DFT results

r²SCAN run on C (carbon) (Fd-3m), (111) face, hydrogen-terminated film, 4.1 Å thick finished: calculated band gap Eg = 3.48 eV [observed: bulk C (diamond, Fd-3m): band gap 5.5 eV]
PBEsol run on anti-CdI2-type tantalum hemicarbide, neutral missing Ta atom (VTa), simulation box of 27 atoms finished: density of states N(E) averaged over approximately EF ± 0.4 eV = 0.391 states/eV per atom
r²SCAN run on CdHgSeTe (P3m1) finished: cell length a = 4.504 Å, c lattice constant = 7.367 Å
r2SCAN+rVV10 run on zinc mercury telluride ZnHgTe2 (R3m), (11-20) face, 6.8-Å-thick slab finished: E_vac − E_VBM = 5.27 eV
PBEsol run on Ru3IrNi2Al6 intermetallic (P4mm) finished: cell length a = 4.154 Å, c lattice constant = 8.899 Å
PBE+D4 run on In2CTe (R3m), Bi incorporated on the Te sublattice (BiTe), 1 in every 7 substituted (remark: doubtful: it includes the strain energy of another functional's geometry) finished: substitution energy = 1.21 eV
r2SCAN+D3(BJ) run on zirconium tin telluride ZrSnTe4 (P-3m1), Bi incorporated on the Sn sublattice (BiSn), 1 in every 4 substituted finished: density of states N(E) averaged over approximately EF ± 0.4 eV = 0.367 states/eV per atom
LDA run on FeB-type titanium monosilicide(100) (Pnma), 9.7-Å-thick slab finished: density of states N(E) averaged over approximately EF ± 0.2 eV = 0.555 states/eV per atom